Simulation summary

At the PBEsol level, a two-dimensional crystal of MoTe₂ (in-plane uniaxial ε = -0.8%, ⊥ shortest lattice translation) shows an average nearest-neighbour interatomic distance of 2.700 Å, a z_max − z_min of the atomic positions of 3.620 Å, a d_min(Mo–first shell) of 2.700 Å, a largest Mo–ligand distance in the first coordination shell of 2.706 Å and an in-plane transverse strain of 0.179 %.

At the PBEsol level, NbTaO₅ in P2/m shows an a of 5.681 Å, a lattice constant b of 3.559 Å, a lattice parameter c of 11.98 Å, a density of 4.851 g/cm³, an average nearest-neighbour interatomic distance of 1.856 Å and a ∠(a, c) of the conventional cell of 90.06 degrees.

According to PBE, Ru₂ScRbO₆ in I-42m has a density of states within about 0.2 eV of the Fermi energy of 0.589 states/eV per atom.

According to MACE-MPA-0 (machine-learned potential), FeSc₅Sb₃ in P6₃/mcm (remark: without LO-TO splitting) has a highest Γ-point phonon frequency of 210 cm⁻¹.

At the PBE level, SmSbTe in P4/nmm (+2% biaxial strain in the (110) plane) shows a net magnetization of 1.81 μ_B/atom.

According to PBE, SiO₂ in I4₁/amd (P = 4 GPa) (remark: doubtful: it includes the strain energy of another functional's geometry) has an enthalpy difference with respect to the P41212 structure of 90.49 meV/atom.

At the PW91 level, NiSi₂ in I4/mmm shows a N(EF) of 0.567 states/eV per atom and a mean Fermi speed of 6.259 10⁵ m/s.

At the MACE-MPA-0 (machine-learned potential) level, PtSeTe in P3m1 (uniaxial strain ε = -2.4% along [11-20]) (remark: doubtful: it relaxed to a cell whose proportions differ from the given one's by over 8%) shows a strain energy per atom of 3.711 meV/atom and a σ (uniaxial, tension positive) of -1.988 GPa.

According to r2SCAN, Pb2HfNbO6 in P4/mmm (-3% uniaxial strain along [100]) has a density of states within about 0.2 eV of the Fermi energy of 0.344 states/eV per atom.

According to r2SCAN, HfZrTi2N4 in Pmmm has a mean atomic volume of 10.8 Å³/atom.

At the PBE0 level, monoclinic HfO2 in P21/c shows a calculated lowest direct band-gap energy E_dir of 6.451 eV. When it is measured, the smallest direct gap is 5.61 eV (monoclinic, powder, 300 K, diffuse reflectance).

At the LDA level, a two-dimensional crystal of NbTe₂ shows a work function φ of 5.30 eV.

At the WC level, a sheet of PbHgBr4 shows an E_vac − E_CBM of 4.53 eV.

According to LDA, Pt₃S₂Se₄ in P-3m1 (uniaxial strain ε = +1.5% along [11-20]) (remark: doubtful) has a density of states within about 0.2 eV of the Fermi energy of 0.208 states/eV per atom.

According to HSE06@PBE, Na₂SiO₃ in Cmc2₁ (+2% (010) biaxial strain) has a calculated lowest direct band-gap energy E_dir of 5.871 eV.

At the PBE+D3(BJ) level, AlGaP₂ in P3m1 (38% unlike-species pairs, P3m1 ordering) (remark: doubtful: it includes the strain energy of another functional's geometry) shows an enthalpy of formation of -0.53 eV/atom.